How well do first-principles methods describe BaHgSnS4 (Pnn2)?

Volume
- experiment: 27.66 Å³/atom (diffraction)
- calculated, r2SCAN+rVV10: 27.84 Å³/atom